DFT results

| Compound | Symmetry | Functional | Shear modulus [GPa] | Young's modulus [GPa] | lab value |
|---|---|---|---|---|---|
| GeSb4Te4 | P-3m1 | r2SCAN+rVV10 | 25 | 61 | - |
| ordered Na0.75Li0.25AlTe2 | P-4 | r²SCAN | 9 | 23 | - |
| Ba15Sc16Ir4O45 | C2/m | r²SCAN | 71 | 181 | - |
| CuSc7O12 | R3 | r²SCAN | 86 | 223 | - |
| Li4CaMo3O12 | P2/c | r²SCAN | 42 | 106 | - |
| Ba3PdO4 | Pmmm | r²SCAN | 45 | 116 | - |
| Nd7B8C8TeSeS3 | P1 | r2SCAN+rVV10 | 80 | 199 | - |
| KLaZn2Sb2O | P4/nmm | r2SCAN+rVV10 | 20 | 51 | - |
| Co5Pt4 | Cmcm | r²SCAN | 84 | 225 | - |
| Ca2Al6O11 | C2/m | r²SCAN | 111 | 275 | - |
| HfGeSe | P4/nmm | r2SCAN+rVV10 | 82 | 200 | - |
| CaPb3Ru4O14 | R-3m | r²SCAN | 88 | 222 | - |
| ordered ZnIn0.75Ga0.25AsTe | Cm | r2SCAN+rVV10 | 28 | 73 | - |
| CuZnSc2GaO6 | P2_1/m | r²SCAN | 51 | 138 | - |
| Tl3CaHgTa3O14 | R-3m | r2SCAN+rVV10 | 68 | 179 | - |
| NiTi2Te4 | P2/c | r²SCAN | 36 | 87 | - |
| Nb3AlC2 | P-3m1 | LDA | 116 | 295 | - |
| VO2 | P-1 | r2SCAN+U | 61 | 163 | - |
| NiCu2Al3 | R3m | r²SCAN | 55 | 144 | - |
| Ru2PtZn2Ga4 | I4/mmm | r²SCAN | 61.8 | 165 | - |
| Na2CaAl2SiO4(PO4)2 | Cc | r²SCAN | 68 | 172 | - |
| CaCN2 | R-3m | r2SCAN+rVV10 | 16 | 45 | - |
| FeGa | Pmna | r²SCAN | 55 | 145 | - |
| BaLaYSnOS | P4/nmm | r2SCAN+rVV10 | 33 | 83 | - |
| Ra4CuAsS3 | P4/nmm | r²SCAN | 19 | 50 | - |
| ScTa5O14 | C2 | r²SCAN | 71 | 187 | - |
| RbRh8Al6Te2 | P4/mmm | r²SCAN | 52 | 129 | - |
| Zr2Ru3OsSi2 | R3m | r²SCAN | 112 | 292 | - |
| kesterite Ag2ZnGeS4 | I-4 | r²SCAN | 18 | 50 | - |
| LiAlSiTe4 | I-4 | r2SCAN+rVV10 | 12 | 30 | - |
| BaAgScTe3 | Cmcm | r2SCAN+rVV10 | 23 | 59 | - |
| WZ GaAs | - | r2SCAN+rVV10 | 47 | 117 | GaAs (F-43m): shear modulus = 46.6 GPa, Young's modulus = 117 GPa |